Simulation summary

Ca2MnBr6 (C2/m); r2SCAN+rVV10; volume per atom 30.3 Å^3/atom
Nb (Cccm); r²SCAN; volume per atom 18.5 Å^3/atom; vs measured: Nb (Im-3m): volume 18.56 Å³/atom (diffraction)
Rh₄Co₄W (#8); HSE06; volume per atom 13.4 Å^3/atom
SnAu₂SrS₄ (#23); PBEsol; volume per atom 24.5 Å^3/atom
FeGa₃N₄ (#215); PBEsol (remark: not the ground state); volume per atom 11.4 Å^3/atom
TlIn2N3O6 (C2); rSCAN; volume per atom 15.8 Å^3/atom
MgPtIn (I4mm); MACE-MPA-0 (machine-learned potential); volume per atom 18.5 Å^3/atom
Mg₃SeS₂ (#6); r²SCAN; volume per atom 23.7 Å^3/atom
LaFAt2 (R3m); r2SCAN+D3(BJ); volume per atom 33.0 Å^3/atom
TaW2Co12 (I4/m); PET-OMat-S (machine-learned potential); volume per atom 11.7 Å^3/atom
Cd2ZnHg5S6Se2 (P1); Stillinger-Weber (force field); volume per atom 25.0 Å^3/atom
Bi₂Si₂O₇ (#12); PBEsol; volume per atom 13.9 Å^3/atom